When Fe₃Co₃Pt₂Ni₂ in P4mm is calculated with r2SCAN meta-GGA, the net spin moment is 1.68 Bohr magnetons per atom.
We ran HSE06 hybrid DFT on In₃Ga₂PSb₄ in R3m and found that its calculated bandgap energy is 0.00 eV.
We ran HSE06 hybrid DFT on an I-for-Po substitution (I_Po) in Ba₂CdPoO₆ in Fm-3m (1 of 4 replaced) and found that its calculated largest energy gap near the Fermi level is 0.820 eV and its calculated electronic gap between occupied and empty levels is 0.000 eV.
When a neutral Zn-on-Mg antisite (Zn_Mg) in MgPd₅Zn₂ in I4/mmm (supercell size: 32 atoms) is calculated with r2SCAN meta-GGA, the average outward breathing displacement of the defect's nearest neighbours is -0.022 Å and the maximum change in position of a host atom is 0.037 Å.
We ran HSE06 hybrid DFT on Mg substituting for Zn (next to 12 Zn) in PdZn7 in Fm-3m (1 in 28) and found that its substitution energy is 0.06 eV.
When a Cu-for-Co substitution (Cu_Co) in CoNi in R-3m (25% Cu substitution) is calculated with r²SCAN+rVV10, the DOS near EF (about ±0.4 eV) is 0.969 states/eV per atom, the near-EF spin polarization is -70.79 %, the total magnetization of the cell is 8.283 Bohr magnetons and the largest on-site spin moment is 1.952 Bohr magnetons.
We ran r2SCAN meta-GGA on PtPdV6SiGe3 in Pm and found that its average volume per atom is 13.9 A^3/atom.
Measurements on undoped GeO2 (rutile, P42/mnm) find a band gap of 4.68 eV. When a Pb-for-Ge substitution (Pb_Ge) in cristobalite-type germanium oxide in P4₁2₁2 (1 of 8 replaced) is calculated with DD-RSH-CAM, the calculated largest energy gap near the Fermi level is 6.947 eV and the calculated electronic gap between occupied and empty levels is 6.947 eV.
When a Si-for-Al substitution (Si_Al) (next to 8 Al and 4 Ti) in TiMoAl₆ in P4/mmm (1 of 24 replaced) is calculated with r2SCAN meta-GGA, the substitution energy is 0.10 eV.
As measured, MgTe (F-43m) has a band gap of 3.5 eV (quoted in the Experimental column of Table 1). We ran HSE06+D3 on MgTe in R-3m and found that its calculated direct band gap is 3.012 eV.
When the (11-20) surface of La2FeCoO6 in R-3 (5.4 Å film) is calculated with AM05 (remark: doubtful: it includes the strain energy of another functional's geometry), the E_surf is 1.11 J/m2.
When V₂CdBr₆ in C2/m is calculated with HSE12 (remark: not the ground state), the net spin moment is 0.67 Bohr magnetons per atom.